First-principles data

Cs2KNbSn5 [Cmcm]; GGA-PBE; net spin moment 0.0 μB per atom
Ba2VO4 [I4/mmm]; r2SCAN+U; calculated minimum direct band gap 1.25 eV
Na5CoO4 [C2]; r²SCAN; volume 14 Å³/atom; vs experiment: Na5CoO4 (Pbca): volume 14.00 Å³/atom (diffraction)
cubic MnSeS [F-43m]; r2SCAN+rVV10; ΔEf -0.7 eV atom⁻¹